rock-salt NaCl in Fm-3m, (110) surface, 8.0 Å film by PBE+D3 → ionization potential (IP) 6.36 eV [expt.: NaCl (Fm-3m): ionisation energy 9 eV]
P, Sb substituting for P in a sheet, 3.12% Sb by LDA (remark: doubtful) → E<sub>vac</sub> − E<sub>CBM</sub> 4.70 eV
Al2 Ga1 In5 P6 Sb2 in Fmm2 by PET-OMat-S (machine-learned potential) → E<sub>form</sub> -0.26 eV atom⁻¹
Mo1 Nb1 Se4 in Cm, two-dimensional structure, layer count 2 by LDA → WF 5.80 eV
Pb1 Sc3(100) in I4/mmm, d<sub>slab</sub> = 4.3 Å by PBEsol → average nearest-neighbor distance 3.014 Å, film thickness measured between the outermost atomic centers 2.513 Å, closest atom–atom distance 2.972 Å
Ga3InO6 in P1 by LDA → atomic volume 10.7 A^3/atom
Pt2 Si2 Th1 in Immm, at a (100) biaxial strain of -1.2% by r2SCAN → density of states within about 0.4 eV of the Fermi energy 0.469 states/eV per atom
WS2 in P63/mmc, sheet, 2 layers by rev-vdW-DF2 → CBM effective mass 0.62 m₀
Ge1 Sc2 Se1 Te3(010) in Imm2, d<sub>slab</sub> = 11.6 Å by HSE06 → calculated min. direct gap 1.337 eV
Y4As2S3 in P-6m2 by LDA → Hill shear modulus 33.09 GPa, modulus of elasticity (Hill average) 86.30 GPa, C<sub>11</sub> 121.5 GPa, C<sub>12</sub> 65.59 GPa, C<sub>13</sub> 36.95 GPa, C<sub>33</sub> 138.6 GPa
2H-SiC in P63mc, P substituting for C, 1 in 24 by TPSS (remark: doubtful) → net spin magnetic moment per cell 0.211 μ_B, maximum local spin moment 0.003 μ_B
As5 Li18 Sb1 in P-62m by PBEsol → calculated E<sub>gap</sub> 0.52 eV
Al1 As3 Ga2(100) in Imm2, d<sub>slab</sub> = 8.1 Å by PET-OMat-S (machine-learned potential) → γ<sub>surf</sub> 0.61 J m⁻²
Nb1 S8 W3 in Pm by r2SCAN → density of states within about 0.4 eV of the Fermi energy 0.372 states/eV per atom
B1 yttrium nitride(110), d<sub>slab</sub> = 5.2 Å by PBE → calculated E<sub>gap</sub> 0.00 eV [expt.: bulk YN (Fm-3m): band gap 1.5 eV]
MgO in Fm-3m, neutral H interstitial, 32-atom cell by PBEsol → net spin magnetic moment per cell 1 μ_B, maximum local spin moment 0.404 μ_B
Nb1 W1(010) in Cmmm, d<sub>slab</sub> = 11.4 Å by PBE → density of states within about 0.2 eV of the Fermi energy 0.889 states/eV per atom
Hf3Ru3BiAsP in P-6 by LDA → calculated E<sub>gap</sub> 0.00 eV
S4 V1 W1 in P-6m2, substitutional As on the S site (next to 3 V), 6.25% As doping by PBE+D3(BJ) → density of states within about 0.4 eV of the Fermi energy 0.381 states/eV per atom, spin polarisation in the vicinity of the Fermi level -6.18 %, net spin magnetic moment per cell 2.861 μ_B, maximum local spin moment 0.649 μ_B
wurtzite SiGe(10-10), 3.4-Å-thick slab passivated with hydrogen by PBE0@PBE → calculated E<sub>gap</sub> 2.97 eV [expt.: Si0.5Ge0.5 (alloy, amorphous): optical gap 1.43 eV (film, hydrogenated a-Si,Ge:H, about 50 at.% Ge, magnetron sputtered, Tauc plot)]
LaAu in Pm-3m, (110) surface, 15.8 Å film by PBEsol → density of states within about 0.2 eV of the Fermi energy 0.958 states/eV per atom
Th1 Tl3, (111) slab, around 11 angstroms thick, outermost thorium swapped out for lutetium by r2SCAN+SOC (remark: doubtful) → WF 4.04 eV
calcium tungstate in I4<sub>1</sub>/amd by r2SCAN → atomic volume 15.0 A^3/atom [expt.: CaWO4 (I41/a): volume 13.03 Å³/atom (diffraction)]
CdZn5S5Se in P3m1 by HSE06@PBE → calculated maximum gap around the Fermi energy 2.186 eV, calculated energy gap between occupied and unoccupied states 2.186 eV
Co3 O8 Zn2 in P6<sub>3</sub>mc by LDA+U → maximum local spin moment 0.749 μ_B
LaYSc2O6 in Pmn21 by HSEsol (remark: doubtful: it includes the strain energy of another functional's geometry) → energy of mixing ΔE<sub>mix</sub> (reference states: LaScO<sub>3</sub> and YScO<sub>3</sub>, both in space group Pnma) 8.63 meV/atom
Ga2Al3As4Sb in R3m, (11-20) surface, 4.1 Å film by PBE+D4 → calculated min. direct gap 1.755 eV
V2SnMoO8 in Immm by WC (remark: doubtful: it includes the strain energy of another functional's geometry) → E<sub>form</sub> -2.05 eV atom⁻¹
Laves phase RbBi<sub>2</sub>, substitutional Cd on the Bi site, 25% Cd doping by PW91 (remark: doubtful) → density of states within about 0.4 eV of the Fermi energy 0.503 states/eV per atom
Cr1 S2 Si1 Te1, two-dimensional structure by SevenNet-l3i5 (machine-learned potential) (remark: not the ground state; doubtful: the cell and its end members may not have kept one structure) → E<sub>mix</sub> (reference: CrSiTe<sub>3</sub> and CrSiS<sub>3</sub> sheets of the same type) 30.94 meV/atom
Al1 In2 N1 P2(11-20) in P3m1, d<sub>slab</sub> = 7.7 Å by PBEsol → γ<sub>surf</sub> 0.71 J m⁻²
Ag1 Au1 Ni4 Sn4 in Pm by PW91 → density of states within about 0.4 eV of the Fermi energy 0.359 states/eV per atom